Simulation summary

Crystal & Space group & System & Theory & Calculated minimum direct band gap [eV] & experiment \\
\hline
orthorhombic Sr3SiO & #62 & -1.2% biaxial strain in the (001) plane & HSE06 & 0.813 & unstrained Sr3SiO (Pnma): band gap = 0.84 eV (powder, diffuse reflectance) \\